Calculated properties

[r2SCAN meta-GGA] orthorhombic TaPd2 (Immm), biaxially strained by -1.5% in the (100) plane: a = 2.935 Å, b-axis length = 3.783 Å, unit-cell parameter c = 8.317 Å, crystallographic density Dx = 14.16 g/cm3, mean nearest-neighbour distance = 2.754 Å, shortest Ta–neighbor distance in the first coordination shell = 2.761 Å [experimental value: TaPd2 (Immm): a = 2.896, b = 3.79, c = 8.397 Å (diffraction, on the paper's own axes)]
[r2SCAN meta-GGA] monoclinic K2RbSc3Te6 (Cm): a = 7.447 Å, b-axis length = 12.90 Å, unit-cell parameter c = 8.701 Å, crystallographic density Dx = 4.413 g/cm3, mean nearest-neighbour distance = 3.098 Å, conventional unit-cell parameter β = 106.6 deg
[r²SCAN+D3(BJ)] TeSbI (P21/m): a = 7.003 Å, b-axis length = 4.271 Å, unit-cell parameter c = 7.476 Å, crystallographic density Dx = 5.589 g/cm3, mean nearest-neighbour distance = 3.022 Å, average distance from Sb to its 6 nearest neighbors = 3.098 Å [experimental value: TeSbI (Pnma): density = 5.96 g/cm³ (298 K, X-ray)]
[r2SCAN meta-GGA] Ta4Nb4MnFe (Cmmm), +0.8% uniaxial strain along [010]: a = 4.480 Å, b-axis length = 16.37 Å, unit-cell parameter c = 4.481 Å, crystallographic density Dx = 12.19 g/cm3, mean nearest-neighbour distance = 2.735 Å, shortest Fe–neighbor distance in the first coordination shell = 2.699 Å
[r2SCAN meta-GGA] Al8Si (I4/mmm): a = 8.519 Å, unit-cell parameter c = 3.873 Å, crystallographic density Dx = 2.882 g/cm3, mean nearest-neighbour distance = 2.785 Å
[r2SCAN meta-GGA] tetragonal Co4Zn (I4/m): a = 5.624 Å, unit-cell parameter c = 3.556 Å, crystallographic density Dx = 8.889 g/cm3, mean nearest-neighbour distance = 2.473 Å, shortest Zn–neighbor distance in the first coordination shell = 2.519 Å, d_max from Zn to its first coordination shell = 2.535 Å
[DFT (PBEsol)] Ga3AlAs2Sb2 (R3m), +2% uniaxial strain along [1-100]: a = 4.234 Å, unit-cell parameter c = 40.71 Å, crystallographic density Dx = 5.029 g/cm3, mean nearest-neighbour distance = 2.522 Å, shortest Ga–neighbor distance in the first coordination shell = 2.461 Å, d_max from Ga to its first coordination shell = 2.652 Å
[r²SCAN+rVV10] PbB2O3F2 (P31m): a = 4.512 Å, unit-cell parameter c = 4.645 Å, crystallographic density Dx = 6.383 g/cm3, mean nearest-neighbour distance = 1.577 Å, average distance from O to its 2 nearest neighbors = 1.456 Å